DFT results

Ba₃FeWN₅ (Cmc2₁, no. 36) by r2SCAN → cell volume per atom 19 Å^3/atom
Sr₂CuTaO₆ (Fm3̄m, no. 225) by HSE06 → calculated smallest direct gap 2.54 eV
Mg2Cd3S5 (Imm2) by HSE06 → calculated band-gap energy 2.9 eV
Ag₂NiF₄ (Pbam, no. 55) by HSE06 → calculated band-gap energy 2.9 eV
BaLa₃As₃S (P6₃/mmc, no. 194) by r2SCAN → cell volume per atom 30 Å^3/atom
KZn₂O₂F (Cmc2₁, no. 36) by r2SCAN → net magnetic moment μ 0.0 Bohr magnetons per atom
silver(I) bromide (P4̄2₁m, no. 113) by r2SCAN → cell volume per atom 25 Å^3/atom [measured: AgBr (Fm-3m): volume 24.04 Å³/atom (diffraction)]
CaMn₂GeN₄ (I4̄2m, no. 121) by r2SCAN+U → maximum local magnetic moment 3.40 μ_B, μ_0M_s 0.00 T, energetic preference for ferromagnetism over the lowest-lying alternative ordering -12 meV per magnetic atom
MgBe₄CN₂ (R3̄m, no. 166) by AFQMC on cohesion (with the RPA's size correction) → auxiliary-field QMC cohesive energy E_coh 4.98 eV/atom, correlation fraction of the cohesive energy (E_coh^corr/E_coh) 31 %
Ca₃Mn₂Si₄O₁₄ (C2/c, no. 15) by r2SCAN+U (remark: the magnetic order is undecided) → net magnetic moment μ 0.3 Bohr magnetons per atom
FeInO₃ (P6₃/mmc, no. 194) by r2SCAN+U → cell volume per atom 12 Å^3/atom
InV₂O₆ (P2₁/m, no. 11) by r2SCAN → maximum local magnetic moment 0.39 μ_B, μ_0M_s 0.12 T
Cu₂TaO₃ (P2/c, no. 13) by r2SCAN → density ρ 8.24 g cm⁻³, E_hull (compound itself excluded from the hull) 53 meV per atom, E_coh 5.92 eV/atom, density of states at the Fermi energy 0.13 per eV per atom
Zr₃Mo₂Co₂Si₂ (P4/nmm, no. 129) by r2SCAN → ΔHf -0.5 eV/atom
Zn₃Fe₂SiS₈ (Aem2, no. 39) by r2SCAN → density ρ 3.40 g cm⁻³, E_hull (compound itself excluded from the hull) 42 meV per atom, E_coh 3.74 eV/atom
MgAl2SiO6 (C2) by r2SCAN → net magnetic moment μ 0.0 Bohr magnetons per atom
Ge₂ClF₃ (P2₁3, no. 198) by G0W0 with the Bethe-Salpeter equation (from r2SCAN) → G0W0-BSE energy of the first direct exciton 5.45 eV
LaRuF₇ (P2₁2₁2₁, no. 19) by r2SCAN+rVV10 (remark: the magnetic order is undecided) → net magnetic moment μ 0.0 Bohr magnetons per atom
YIn₃O₆ (Pcca, no. 54) by r2SCAN → ΔHf -2.3 eV/atom
ZrNiAsH (P6̄m2, no. 187) by r2SCAN → ΔHf -0.8 eV/atom
HfRu₅Cu₂ (Pma2, no. 28) by r2SCAN (remark: the magnetic order is undecided) → net magnetic moment μ 0.0 Bohr magnetons per atom
Zr3O3N2 (Cmcm), (110) surface by r2SCAN → ionisation energy 5.5 eV
CaMgCoSnS₄ (P2₁/m, no. 11) by r2SCAN → net magnetic moment μ 0.0 Bohr magnetons per atom
CrSBr (Pmmn) by r2SCAN+rVV10 → ΔHf -1.1 eV/atom